{"compound": "Fe4O5", "space_group": "C2/m", "observed": "Fe4O5 (Cmcm): volume = 9.94 Å³/atom (diffraction)", "method": "r2SCAN+U", "atomic volume [Å³ per atom]": 11}
{"compound": "As3Ru", "space_group": "Im-3", "method": "PBE", "atomic volume [Å³ per atom]": 20}
{"compound": "AgCs2F6", "space_group": "Cmc2_1", "method": "r2SCAN", "atomic volume [Å³ per atom]": 20}
{"compound": "antiperovskite Ca3OPb", "space_group": "Pm-3m", "observed": "volume = 22.77 Å³/atom (diffraction)", "method": "r2SCAN", "atomic volume [Å³ per atom]": 23}
{"compound": "(AsH2Cl)(PH2Cl)", "space_group": "P1", "method": "r2SCAN", "atomic volume [Å³ per atom]": 19}
{"compound": "Na5Mn24O48", "space_group": "P4/m", "method": "r2SCAN", "atomic volume [Å³ per atom]": 11}
{"compound": "MnRhIrGe", "space_group": "P4/nmm", "method": "r2SCAN", "atomic volume [Å³ per atom]": 14}
{"compound": "CsLaO6Tc2", "space_group": "Fm-3m", "method": "r2SCAN+rVV10", "atomic volume [Å³ per atom]": 13}